First-principles data

Calculations on Pt$_{3}$SiGe$_{4}$ (Pm) with OFR2 (remark: doubtful: it includes the strain energy of another functional's geometry) yield a ΔE$_{f}$ of -0.26 eV per atom.
Calculations on Cs4Au2BiP (Amm2) with HSE06 hybrid DFT yield a crystal density of 5.944 g/cm^3, an average distance from each atom to its closest neighbor of 3.087 Å, a lattice parameter along the a axis of 7.219 Å, a lattice constant b of 11.50 Å, a length of lattice vector c of 7.843 Å and an average distance from the Bi site to its 2 nearest neighbors of 2.773 Å.
Calculations on Cu$_{2}$NiSn (P4/mmm) with HSE06 hybrid DFT (remark: without LO-TO splitting) yield a top zone-centre optical mode of 214 cm-1.
With r2SCAN+rVV10, we obtain for NiWSe4 (P2/c) (+1.5% uniaxial strain along [100]) a calculated VBM–CBM gap of 0.00 eV.
Calculations on KNaMnCl$_{6}$ (C2) (spins up-up-down) with PBE0 (remark: doubtful: differences from other cells or methods may come from unequal k-meshes, smearings or other settings) yield a calculated VBM–CBM gap of 3.19 eV.
In experiments on unstrained NaCl (Fm-3m), the volume is 22.43 Å³/atom (diffraction). Calculations on NaCl (sodium chloride) (R3m) (-1.5% biaxial strain in the (11-20) plane) with DFT (PBEsol) yield a volume per atom of 29.0 Å3/atom.
Calculations on Co7Ni2Cu (P3m1) (-3.6% uniaxial strain along [0001]) with DFT (PBEsol) yield a magnetic moment per atom of 1.21 μ_B/atom.
Calculations on CaNiO$_{3}$ (P6$_{3}$mc) with r2SCAN+rVV10 yield a ΔE$_{f}$ of -1.92 eV per atom.
With r2SCAN meta-GGA, we obtain for K$_{4}$F$_{3}$Br (Pmmm) (remark: doubtful) a harmonic mean of the directional hole effective masses of 1.506 m_0.
With SevenNet-0 (machine-learned potential), we obtain for Ca$_{2}$HfTiO$_{6}$ (I4/m) (remark: without LO-TO splitting) a top zone-centre optical mode of 806 cm-1.
With r2SCANh, we obtain for alpha-magnesium sesquicarbide (-2% biaxial strain in the (001) plane) a calculated VBM–CBM gap of 2.77 eV.
Calculations on Zr$_{2}$MoGe$_{2}$Si$_{4}$ (C222) with PET-OMat-S (machine-learned potential) yield a ΔE$_{f}$ of -0.43 eV per atom.
Calculations on SrIrIn (Pnma) with TM (remark: doubtful: it includes the strain energy of another functional's geometry) yield a ΔE$_{f}$ of -0.28 eV per atom.
Calculations on YbAu$_{2}$ (Fd$\bar{3}$m) with TPSS (remark: doubtful: it includes the strain energy of another functional's geometry) yield a ΔE$_{f}$ of -0.71 eV per atom.
Calculations on Au4Ag2Li3 (C2/m) with DFT (PBEsol) yield a calculated VBM–CBM gap of 0.00 eV.
With HSE06 hybrid DFT, we obtain for InB2N3 (P63/m) (at 3 GPa) a CBM effective mass of 0.28 m_0.
With HSE06 hybrid DFT, we obtain for HfNi$_{5}$ (Cmmm) (remark: doubtful: it includes the strain energy of another functional's geometry) a ΔE$_{f}$ of -0.19 eV per atom.
With N12, we obtain for HgMnSSe (Cm) (on the lattice of HgZnSSe) a DOS near E$_{F}$ (about ±0.2 eV) of 0.119 states/eV per atom, a spin polarization near E$_{F}$ of -36.89 % and a maximum site-projected spin moment of 4.229 Bohr magnetons.
Calculations on CoCuAs (F$\bar{4}$3m) with r2SCAN meta-GGA yield a crystal density of 7.945 g/cm^3, an average distance from each atom to its closest neighbor of 2.375 Å, a lattice parameter along the a axis of 5.485 Å and an average distance from the Cu site to its 4 nearest neighbors of 2.375 Å.
With DFT (PBEsol), we obtain for Ni$_{8}$PdAuSn$_{2}$ (P$\bar{1}$) a DOS near E$_{F}$ (about ±0.4 eV) of 1.312 states/eV per atom.
Calculations on CoIrSb$_{2}$O$_{8}$ (P$\bar{1}$) (-0.75% biaxial strain in the (010) plane) with r2SCAN meta-GGA yield a volume per atom of 11.1 Å3/atom.
With DFT (PBEsol), we obtain for ordered ZnS$_{0.2}$Te$_{0.8}$ (I$\bar{4}$) a CBM effective mass of 0.10 m_0.
Experimentally, ScRh (Pm-3m) has a formation enthalpy of -189 kJ/mol (powder, direct synthesis calorimetry). With DFT (PBEsol), we obtain for ScRh (P4/mmm) a ΔE$_{f}$ of -1.00 eV per atom.
Calculations on BaIrF$_{6}$ (barium hexafluoroiridate(IV)) (R$\bar{3}$m) with HSE06 hybrid DFT yield a maximum site-projected spin moment of 0.768 Bohr magnetons.
With HSE06 hybrid DFT, we obtain for Na3CrH6 (C2/m) (-1.5% biaxial strain in the (001) plane) a volume per atom of 11.1 Å3/atom.
Calculations on HgSb$_{2}$SeSCl$_{2}$ (Cm) with DFT (PBEsol) yield a volume per atom of 26.7 Å3/atom.
Calculations on FePt$_{4}$Ni$_{2}$Pd (Pm) with r2SCAN meta-GGA yield a volume per atom of 14.0 Å3/atom.
Calculations on LiSiNO (Pmmn) with TASK yield a CBM effective mass of 0.52 m_0.
Calculations on Fe$_{2}$Pd$_{7}$ (P$\bar{3}$1m) with EAM (force field) yield a softest optical mode frequency at q = 0 (negative if unstable) of 76.97 cm-1.
With r2SCAN meta-GGA, we obtain for NaSr2Fe2N3 (C2/c) (-4.5% uniaxial strain along [100]) (remark: doubtful) a harmonic mean of the directional hole effective masses of 1.224 m_0.
With DFT-LDA, we obtain for C2H2N2S (Pnma) a CBM effective mass of 1.71 m_0.
Calculations on Hf$_{4}$ZrS$_{8}$Te$_{2}$ (C2/m) (at 2 GPa) with r2SCAN+D3(BJ) yield a distance from tellurium to the furthest atom in its first coordination sphere of 2.848 Å and a dilatation ΔV/V of -6.988 %.